Relaxed structures from a DFT study of B on N's site in Ta3N5 (Cmcm)

They can include metastable forms and reference structures, such as a clean host or a free molecule. Learned potentials proposed many of the starting structures, and made any amorphous part.

A periodic cell (BN49Ta30, charge +4), relaxed in r2SCAN with forces of up to 0.24 eV/Å left:
80
Lattice="0 -10.2616 0 0 0 10.2984 -9.6807 -5.1308 0" pbc="T T T"
Ta -7.601 -11.668 0.584
Ta -2.084 -6.551 0.583
Ta -0.006 -1.291 0.577
Ta -3.803 -11.603 0.651
Ta -5.889 -6.471 0.66
N -5.74 -12.157 0.838
N -7.822 -7.11 0.845
N -3.949 -7.033 0.82
N -0.003 -6.742 0.875
N -1.869 -1.974 0.858
N -9.678 -14.78 1.177
N -8.352 -9.771 1.216
N -3.837 -9.746 1.236
B -0.007 -5.271 1.173
N -5.852 -4.614 1.237
N -1.335 -4.638 1.212
N -7.746 -12.667 2.578
Ta -3.883 -8.258 2.622
Ta -7.729 -8.226 2.644
Ta -0.015 -8.239 2.631
N -5.848 -7.626 2.592
N -1.952 -7.547 2.57
Ta -5.822 -3.119 2.624
Ta -1.966 -3.089 2.648
N -3.844 -2.51 2.602
N -7.705 -9.77 3.925
N -0.01 -9.719 3.947
N -1.974 -4.642 3.921
N -3.875 -9.77 3.959
N -5.802 -4.637 3.957
N -7.807 -7.069 4.306
N -1.879 -1.939 4.308
N -5.792 -12.216 4.401
N -3.901 -7.086 4.403
N -0.009 -7.063 4.412
Ta -7.734 -11.636 4.532
Ta -1.965 -6.499 4.538
Ta -3.868 -11.621 4.554
Ta -5.826 -6.481 4.555
Ta -0.003 -1.285 4.596
Ta -7.76 -8.887 5.767
Ta -3.892 -8.872 5.796
Ta -0.001 -8.795 5.803
Ta -1.927 -3.754 5.768
Ta -5.795 -3.741 5.797
N -7.73 -13.366 5.939
N -5.833 -8.268 5.93
N -1.954 -8.24 5.948
N -3.851 -3.135 5.921
N -0.003 -3.108 5.935
N -7.781 -10.708 6.385
N -3.848 -10.733 6.39
N -5.845 -5.602 6.39
N -1.919 -5.578 6.386
N -9.674 -5.55 6.386
Ta -7.711 -12.199 7.729
Ta -3.872 -12.239 7.736
Ta -9.677 -7.109 7.701
Ta -5.803 -7.113 7.737
Ta -1.958 -7.074 7.726
N -9.68 -12.865 7.75
N -5.796 -12.942 7.764
N -7.749 -7.83 7.754
N -3.886 -7.813 7.77
N -1.937 -2.702 7.754
N -7.566 -10.674 9.111
N -3.827 -10.721 9.102
N -5.87 -5.586 9.104
N -2.122 -5.547 9.11
N -0.015 -0.393 9.054
N -0.006 -3.011 9.508
N -7.751 -13.303 9.634
Ta -7.777 -8.81 9.615
Ta -0.005 -8.846 9.638
N -5.838 -8.265 9.612
N -1.936 -8.177 9.634
Ta -1.923 -3.688 9.614
N -3.85 -3.131 9.616
Ta -3.915 -8.878 9.693
Ta -5.784 -3.749 9.697

A periodic cell (BN99Ta60, charge +4), relaxed in r2SCAN with forces of up to 0.12 eV/Å left:
160
Lattice="5.8084 -5.1308 10.2984 5.8084 -5.1308 -10.2984 13.553 5.1308 0" pbc="T T T"
Ta 15.508 -1.345 -9.674
N 13.583 -1.974 -9.537
N 5.82 -4.54 -9.129
Ta 9.712 -3.12 -7.704
Ta 13.575 -3.109 -7.728
N 11.645 -2.424 -7.717
N 15.508 -2.401 -7.721
N 5.815 -4.626 -6.371
N 9.686 -4.645 -6.372
N 13.575 -4.648 -6.379
N 15.482 0.494 -6.366
N 9.698 -1.965 -5.913
N 13.567 -1.97 -5.908
N 17.436 -1.954 -5.896
N 21.303 -1.96 -5.899
Ta 9.687 -6.498 -5.769
Ta 7.761 -1.386 -5.782
Ta 11.636 -1.352 -5.784
Ta 15.498 -1.357 -5.762
Ta 19.371 -1.353 -5.75
Ta 13.569 -3.74 -4.558
Ta 5.816 -3.741 -4.513
Ta 9.692 -3.746 -4.548
Ta 17.432 -3.709 -4.523
Ta 15.484 1.384 -4.521
N 3.875 -3.14 -4.392
N 7.756 -3.137 -4.395
N 11.629 -3.144 -4.389
N 15.494 -3.135 -4.375
N 19.372 -3.125 -4.37
N 13.544 1.991 -4.396
N 9.708 -5.591 -3.918
N 13.574 -5.6 -3.938
N 7.734 -0.478 -3.928
N 11.612 -0.457 -3.937
N 15.494 -0.465 -3.912
N 19.378 -0.455 -3.914
N 11.634 -7.77 -2.563
Ta 9.678 -7.093 -2.597
Ta 13.587 -7.095 -2.603
N 5.818 -2.689 -2.566
N 9.681 -2.708 -2.57
N 13.56 -2.706 -2.568
N 17.423 -2.67 -2.555
N 21.312 -2.686 -2.556
Ta 3.868 -2.013 -2.574
Ta 7.735 -1.996 -2.573
Ta 11.624 -1.985 -2.618
Ta 15.506 -1.979 -2.568
Ta 19.372 -1.988 -2.56
N 15.487 2.441 -2.578
N 11.61 2.454 -2.589
Ta 13.553 3.125 -2.605
N 9.516 -5.571 -1.202
N 13.732 -5.572 -1.21
N 17.446 -5.601 -1.222
N 21.314 -5.588 -1.24
N 3.865 -0.467 -1.236
N 7.792 -0.487 -1.214
N 15.442 -0.464 -1.204
N 19.336 -0.46 -1.217
N 11.635 -0.431 -1.246
N 3.87 -3.134 -0.754
N 11.619 -3.083 -0.83
N 9.691 2.008 -0.762
Ta 11.624 -8.907 -0.69
N 9.7 -8.206 -0.679
N 13.55 -8.206 -0.682
Ta 9.704 -3.703 -0.701
Ta 13.535 -3.702 -0.705
N 7.764 -3.155 -0.726
N 15.467 -3.146 -0.722
N 19.353 -3.142 -0.747
N 13.558 2.06 -0.749
Ta 17.414 -3.75 -0.616
Ta 21.265 -3.761 -0.634
Ta 5.807 -3.74 -0.61
Ta 7.771 1.371 -0.615
Ta 11.626 1.429 -0.617
Ta 15.482 1.399 -0.609
Ta 11.617 -1.318 0.534
Ta 9.551 -6.575 0.562
Ta 13.688 -6.572 0.558
Ta 17.49 -6.477 0.624
Ta 3.883 -1.355 0.626
Ta 7.774 -1.37 0.627
Ta 15.445 -1.351 0.63
Ta 19.295 -1.34 0.625
Ta 13.565 3.805 0.64
N 15.553 -7.051 0.79
N 9.738 -2.013 0.817
N 13.494 -2.011 0.818
N 5.829 -1.946 0.775
N 17.381 -1.947 0.777
N 21.238 -1.909 0.79
N 11.632 3.2 0.761
N 15.493 3.192 0.765
N 11.623 -6.76 0.876
B 11.62 -5.285 1.166
N 10.29 -4.66 1.203
N 12.954 -4.66 1.199
N 5.762 -4.625 1.231
N 17.464 -4.63 1.224
N 21.282 -4.615 1.21
N 3.898 0.507 1.211
N 7.777 0.481 1.227
N 11.625 0.511 1.216
N 15.45 0.503 1.232
Ta 11.62 -8.251 2.627
N 9.668 -7.571 2.551
N 13.575 -7.567 2.553
Ta 5.78 -3.105 2.575
Ta 9.643 -3.11 2.624
Ta 13.592 -3.111 2.625
Ta 17.439 -3.111 2.581
Ta 21.275 -3.119 2.604
N 7.76 -2.504 2.572
N 15.466 -2.5 2.573
N 3.864 -2.405 2.579
N 19.348 -2.414 2.584
Ta 11.622 2.038 2.573
Ta 15.477 2.04 2.576
N 13.557 2.764 2.57
N 9.652 -4.652 3.907
N 13.587 -4.653 3.908
N 5.8 -4.626 3.933
N 17.435 -4.631 3.922
N 11.626 0.518 3.933
N 15.477 0.502 3.923
N 9.739 -1.953 4.281
N 13.49 -1.953 4.282
N 11.62 -7.075 4.381
N 21.287 -1.957 4.391
N 5.827 -1.944 4.378
N 17.399 -1.938 4.38
Ta 9.666 -6.514 4.523
Ta 7.752 -1.364 4.523
Ta 15.475 -1.346 4.528
Ta 19.346 -1.35 4.527
Ta 11.616 -1.301 4.596
Ta 9.699 -3.779 5.773
Ta 13.539 -3.776 5.776
Ta 5.824 -3.743 5.762
Ta 17.408 -3.736 5.76
Ta 15.493 1.389 5.768
N 3.884 -3.138 5.924
N 7.77 -3.136 5.902
N 11.615 -3.14 5.923
N 15.462 -3.141 5.887
N 9.691 -5.607 6.367
N 11.617 -0.452 6.389
N 15.456 -0.473 6.358
N 19.367 -0.459 6.372
N 9.681 -2.708 7.735
N 13.552 -2.707 7.723
Ta 11.628 -2.011 7.741
Ta 15.483 -2.003 7.712
N 19.369 -0.438 9.042
N 11.633 -3.158 9.546
Ta 9.72 -3.769 9.667

A periodic cell (BN49Ta30, charge +4), relaxed in r2SCAN with forces of up to 0.16 eV/Å left:
80
Lattice="0 -10.2616 0 0 0 10.2984 -9.6807 -5.1308 0" pbc="T T T"
Ta -0.011 -1.263 0.477
Ta -7.745 -11.647 0.602
Ta -3.888 -11.614 0.591
Ta -5.826 -6.471 0.591
Ta -1.965 -6.508 0.605
N -5.803 -12.208 0.745
N -3.909 -7.082 0.738
N -0.02 -7.081 0.718
N -7.843 -7.054 0.897
N -1.863 -1.913 0.909
N -7.649 -9.777 1.213
N -3.876 -9.768 1.192
N -0.004 -9.733 1.169
N -5.833 -4.634 1.192
N -2.034 -4.643 1.215
N -7.777 -12.654 2.538
Ta -3.856 -8.256 2.542
Ta -0.022 -8.251 2.541
Ta -7.645 -8.245 2.493
N -1.943 -7.531 2.54
Ta -5.868 -3.119 2.543
Ta -2.064 -3.108 2.495
N -5.801 -7.626 2.558
N -3.911 -2.512 2.554
B -0.015 -4.303 3.685
N -8.349 -9.772 3.898
N -3.849 -9.763 3.908
N -0.01 -9.794 3.884
N -1.353 -4.651 3.91
N -5.845 -4.63 3.906
N -5.822 -12.178 4.328
N -7.792 -7.132 4.311
N -3.891 -7.051 4.338
N -1.918 -2.003 4.305
N -0.015 -7.17 4.378
Ta -3.868 -11.618 4.507
Ta -5.849 -6.482 4.505
Ta -7.764 -11.708 4.553
Ta -1.957 -6.581 4.555
Ta -0.014 -1.33 4.593
Ta -3.906 -8.881 5.741
Ta -0.016 -8.847 5.737
Ta -5.806 -3.749 5.741
Ta -7.76 -8.824 5.849
N -3.875 -3.14 5.848
N -7.748 -13.354 5.862
N -5.829 -8.275 5.854
N -1.952 -8.227 5.862
Ta -1.952 -3.695 5.851
N -0.011 -3.11 5.944
N -7.631 -10.705 6.305
N -3.859 -10.73 6.344
N -5.857 -5.595 6.343
N -2.085 -5.575 6.305
N -0.01 -0.456 6.356
N -5.803 -12.94 7.696
Ta -7.728 -12.223 7.709
Ta -3.891 -12.235 7.711
N -7.752 -7.841 7.688
N -3.897 -7.808 7.691
N -0.009 -7.786 7.684
Ta -5.8 -7.11 7.707
Ta -1.963 -7.096 7.709
N -1.954 -2.71 7.686
Ta -0.006 -2.002 7.708
N -7.811 -10.71 9.04
N -1.914 -5.581 9.039
N -0.023 -0.423 9.016
N -3.871 -10.728 9.06
N -5.837 -5.595 9.058
N -7.735 -13.364 9.509
N -5.854 -8.258 9.527
N -1.968 -8.238 9.501
N -3.849 -3.125 9.542
N -0.014 -3.118 9.51
Ta -0.013 -8.788 9.629
Ta -5.798 -3.73 9.65
Ta -7.771 -8.904 9.67
Ta -3.911 -8.861 9.658
Ta -1.936 -3.777 9.668

A periodic cell (BN49Ta30, charge +4), relaxed in HSE06 with forces of up to 0.20 eV/Å left:
80
Lattice="0 -10.2616 0 0 0 10.2984 -9.6807 -5.1308 0" pbc="T T T"
Ta -7.612 -11.678 0.581
Ta -3.809 -11.611 0.648
Ta -2.078 -6.556 0.58
Ta -0.008 -1.291 0.571
Ta -5.885 -6.477 0.655
N -5.748 -12.169 0.835
N -7.824 -7.121 0.847
N -3.945 -7.043 0.819
N -0.005 -6.743 0.883
N -1.871 -1.985 0.857
N -8.354 -9.774 1.212
N -3.847 -9.751 1.227
N 0 -9.648 1.17
B -0.007 -5.268 1.172
N -5.846 -4.618 1.229
N -1.337 -4.641 1.209
N -7.748 -12.674 2.582
Ta -3.879 -8.266 2.62
Ta -7.711 -8.234 2.648
Ta -0.018 -8.241 2.634
N -5.841 -7.624 2.592
N -1.955 -7.553 2.573
Ta -5.831 -3.127 2.623
N -3.854 -2.507 2.601
Ta -1.986 -3.097 2.652
N -7.706 -9.769 3.936
N -1.979 -4.64 3.933
N -3.877 -9.771 3.965
N -0.011 -9.718 3.956
N -5.805 -4.638 3.964
N -7.811 -7.078 4.304
N -1.88 -1.947 4.306
N -5.794 -12.224 4.399
N -3.901 -7.095 4.399
N -0.011 -7.069 4.411
Ta -7.735 -11.638 4.534
Ta -1.966 -6.501 4.538
Ta -3.872 -11.623 4.558
Ta -5.825 -6.484 4.558
Ta -0.005 -1.283 4.607
Ta -7.758 -8.885 5.767
Ta -3.89 -8.869 5.792
Ta 0 -8.79 5.801
Ta -1.927 -3.751 5.769
Ta -5.794 -3.738 5.793
N -7.729 -13.356 5.943
N -5.832 -8.259 5.931
N -3.849 -3.126 5.924
N -0.001 -3.098 5.943
N -1.953 -8.229 5.95
N -7.774 -10.706 6.38
N -3.852 -10.731 6.383
N -5.839 -5.6 6.383
N -1.92 -5.576 6.379
N -9.674 -5.544 6.384
Ta -7.709 -12.193 7.728
Ta -3.87 -12.234 7.734
Ta -9.674 -7.102 7.702
Ta -5.799 -7.108 7.734
Ta -1.955 -7.067 7.724
N -9.678 -12.862 7.751
N -5.794 -12.939 7.764
N -7.747 -7.825 7.757
N -3.884 -7.81 7.769
N -1.935 -2.696 7.756
N -7.569 -10.672 9.12
N -3.829 -10.721 9.107
N -5.864 -5.587 9.108
N -2.118 -5.545 9.118
N -0.012 -0.388 9.061
N -0.004 -3.003 9.504
N -7.748 -13.3 9.627
Ta -7.776 -8.808 9.615
Ta -0.003 -8.846 9.639
N -5.838 -8.258 9.604
N -1.935 -8.172 9.627
Ta -1.921 -3.685 9.614
N -3.848 -3.125 9.607
Ta -3.915 -8.88 9.693
Ta -5.78 -3.753 9.697

A periodic cell (BN49Ta30, charge +4), relaxed in DD-RSH-CAM with forces of up to 0.25 eV/Å left:
80
Lattice="0 -10.2616 0 0 0 10.2984 -9.6807 -5.1308 0" pbc="T T T"
Ta -7.612 -11.676 0.582
Ta -3.809 -11.611 0.648
Ta -2.077 -6.556 0.581
Ta -0.008 -1.292 0.571
Ta -5.885 -6.477 0.656
N -5.748 -12.168 0.836
N -7.824 -7.122 0.849
N -3.944 -7.043 0.82
N -0.005 -6.742 0.886
N -1.871 -1.986 0.86
N -8.355 -9.775 1.211
N -3.846 -9.751 1.226
N -0.001 -9.648 1.169
B -0.007 -5.269 1.171
N -5.846 -4.618 1.228
N -1.336 -4.642 1.208
N -7.749 -12.675 2.582
Ta -3.877 -8.268 2.619
Ta -7.703 -8.241 2.648
Ta -0.019 -8.244 2.635
N -5.838 -7.626 2.591
N -1.954 -7.555 2.573
Ta -5.834 -3.129 2.623
N -3.857 -2.51 2.601
Ta -1.993 -3.103 2.651
N -7.704 -9.771 3.937
N -1.98 -4.643 3.934
N -3.876 -9.772 3.966
N -0.011 -9.72 3.956
N -5.805 -4.639 3.964
N -7.812 -7.081 4.3
N -1.879 -1.95 4.302
N -5.794 -12.226 4.397
N -3.901 -7.096 4.398
N -0.011 -7.071 4.411
Ta -7.735 -11.639 4.534
Ta -1.966 -6.502 4.538
Ta -3.872 -11.623 4.557
Ta -5.825 -6.484 4.556
Ta -0.004 -1.283 4.607
Ta -7.758 -8.885 5.768
Ta -3.891 -8.868 5.793
Ta 0 -8.789 5.802
Ta -1.927 -3.751 5.77
Ta -5.794 -3.737 5.794
N -7.728 -13.355 5.945
N -5.832 -8.258 5.933
N -3.849 -3.125 5.925
N -0.001 -3.097 5.945
N -1.953 -8.229 5.952
N -7.774 -10.705 6.38
N -3.853 -10.73 6.382
N -5.839 -5.599 6.382
N -1.921 -5.575 6.379
N -9.674 -5.544 6.383
Ta -7.708 -12.19 7.728
Ta -3.87 -12.23 7.734
Ta -9.673 -7.101 7.702
Ta -5.799 -7.105 7.734
Ta -1.954 -7.064 7.725
N -9.678 -12.86 7.751
N -5.794 -12.937 7.765
N -7.747 -7.824 7.757
N -3.884 -7.807 7.77
N -1.934 -2.695 7.756
N -7.568 -10.671 9.12
N -3.83 -10.719 9.107
N -5.863 -5.585 9.108
N -2.119 -5.544 9.118
N -0.012 -0.387 9.061
N -0.004 -3.002 9.504
N -7.749 -13.297 9.627
Ta -7.776 -8.807 9.613
Ta -0.003 -8.845 9.637
N -5.838 -8.257 9.603
N -1.934 -8.17 9.627
Ta -1.921 -3.685 9.612
N -3.848 -3.123 9.606
Ta -3.916 -8.879 9.691
Ta -5.78 -3.752 9.696
